[HISS] Mg2ZnCdSe4 in Cm: volume = 25.8 Å³/atom
[SevenNet-0 (machine-learned potential)] Ca2Au2SeTeF2 in P4mm: volume = 20.2 Å³/atom
[PET-MAD-S 1.6+D3(BJ) (machine-learned potential)] LiNbRhIn in No. 216: volume = 15.5 Å³/atom
[MACE-MPA-0 (machine-learned potential)] Pb2SnZnSe4 in No. 6: volume = 32.8 Å³/atom
[SOGGA] MgNi2Ga in No. 123: volume = 12.4 Å³/atom
[r2SCAN meta-GGA] SrPdNiZn in No. 160: volume = 20.9 Å³/atom
[DFT-LDA] BaS3 in No. 41: volume = 25.9 Å³/atom [measured: BaS3 (P21212): volume = 24.16 Å³/atom (diffraction)]
[r²SCAN+D3(BJ)-ATM] BaSrIn4O8 in No. 162: volume = 17.4 Å³/atom
[r²SCAN+rVV10] Ge2Si3 in R-3m: volume = 20.9 Å³/atom
[HSE06 hybrid DFT] Ti4AgAl3 in No. 47: volume = 16.2 Å³/atom
[PET-OMat-S (machine-learned potential)] rhombohedral LaGaO3 in No. 167, +1.2% uniaxial strain along [1-100]: volume = 12.3 Å³/atom [measured: unstrained LaGaO3 (R-3c): volume = 11.91 Å³/atom (diffraction)]
[DFT (PBEsol)] Sc2SeP in R-3m: volume = 18.9 Å³/atom